Calculations on Ba1 Mg2 S3 (#71) with HSE yield a computed band gap E$_g$ of 2.92 eV.

Calculations on C1 Mg1 Sc1 Sn1 Ti1 (#47) with HISS yield a computed band gap E$_g$ of 0.00 eV.

With LDA, we obtain for ordered MgS$_{0.5}$Se$_{0.5}$ (#166) (biaxial ε$_∥$ = -3%, (0001) plane) a computed band gap E$_g$ of 1.66 eV.

With HISS, we obtain for Al1 As2 Ga4 P3 (#44) a computed band gap E$_g$ of 2.30 eV.

Calculations on Ta2NbWRu2 (Cmmm) (at 20 GPa) with HSE yield a computed band gap E$_g$ of 0.00 eV.

Calculations on phi-AgIn$_2$ (#140) (-3% (001) biaxial strain, out-of-plane dimension fixed) with HSE yield a computed band gap E$_g$ of 0.00 eV. As measured, unstrained AgIn2 (C16, I4/mcm) has a band gap of 0 eV (a metal, no gap).

Calculations on LaRhGe (P-6m2) (on the lattice of LaNiGe) with HSE yield a computed band gap E$_g$ of 0.00 eV.

With M08-HX, we obtain for Cd4 Hg2 S1 Te5 (#156) a computed band gap E$_g$ of 2.47 eV.

Calculations on Cd1 Mg2 Se4 Zn1 (#25) with vdW-DF3-opt1 yield a computed band gap E$_g$ of 1.49 eV.

With HSE, we obtain for La4 O1 (#221) (biaxial ε$_∥$ = -0.8%, (110) plane) a computed band gap E$_g$ of 0.00 eV.

With HSE, we obtain for Ca1 O3 Zr1 (#148) a computed band gap E$_g$ of 6.56 eV.

With HSE, we obtain for Cd2 Mg1 S6 Zn3 (#25) a computed band gap E$_g$ of 2.86 eV.

Calculations on Ba1 Cu1 Li1 Si1 (#160) with HISS+SOC yield a computed band gap E$_g$ of 0.00 eV.

With HSE, we obtain for Ac1 Bi1 Rb2 S4 (#10) (P = 4 GPa) a computed band gap E$_g$ of 2.66 eV.

Calculations on K1 La2 Nb1 O6 (#12) (biaxial ε$_∥$ = +1.5%, (010) plane) with GW (G0W0 from HSE06) yield a computed band gap E$_g$ of 5.82 eV.

With HSE, we obtain for ordered GaP$_{0.5}$As$_{0.5}$ (#11) a computed band gap E$_g$ of 1.11 eV. When GaP0.5As0.5 (alloy, F-43m) is measured, the band gap is 2.0 eV (300 K).

With mBJ, we obtain for Cl6 Cu2 In1 Tl1 (#148) a computed band gap E$_g$ of 1.56 eV.

With GGA-PBEsol, we obtain for β-Si$_3$N$_4$ (#176) ([0001] axis strained uniaxially by +2%) a computed band gap E$_g$ of 3.76 eV. Measurements on unstrained Si3N4 (amorphous) find a band gap of 5.0 eV (stoichiometric).

With GGA-PBEsol, we obtain for Ag2 Au3 Ni3 (#42) a computed band gap E$_g$ of 0.00 eV.

Calculations on Al1 Ga2 N5 Y2 (#160) with LC-ωPBE yield a computed band gap E$_g$ of 7.75 eV.

With AM05, we obtain for Au1 Cu1 Pt1 Ti1 (#119) a computed band gap E$_g$ of 0.00 eV.

Calculations on Zr4PtAg (P4/mmm) with MS2 yield a computed band gap E$_g$ of 0.00 eV.

Calculations on La1 Pd2 Ti2 (#69) with HSE yield a computed band gap E$_g$ of 0.00 eV.

Calculations on As2 Nb5 P4 Ta1 (#1) with HSE yield a computed band gap E$_g$ of 0.00 eV.

Calculations on Hf2 S5 Se1 Ti1 (#8) (uniaxial strain ∥ [100]: +4.5%, transverse dimensions constant) with RS-DDH yield a computed band gap E$_g$ of 1.13 eV.

With GGA-PBEsol, we obtain for Na2Cu2SnTe4 (C2/m) a computed band gap E$_g$ of 0.00 eV.

Calculations on Al2 As3 In2 P1 (#115) (+2% (110) biaxial strain, out-of-plane dimension fixed) with GGA-PBEsol yield a computed band gap E$_g$ of 0.55 eV.

Calculations on Al4 W1 (#87) with LDA (VWN) yield a computed band gap E$_g$ of 0.00 eV.

With GGA-PBEsol, we obtain for In1 Ni1 Rh1 Sc1 (#44) a computed band gap E$_g$ of 0.00 eV.

With evGW0@PBEsol, we obtain for Ge1 Na1 O4 Sc1 (#82) a computed band gap E$_g$ of 6.66 eV.

With AM05, we obtain for Ni2 Sc1 Zr1 (#225) a computed band gap E$_g$ of 0.00 eV.

With HSE, we obtain for Pt2 S3 Se5 Sn2 (#6) a computed band gap E$_g$ of 0.94 eV.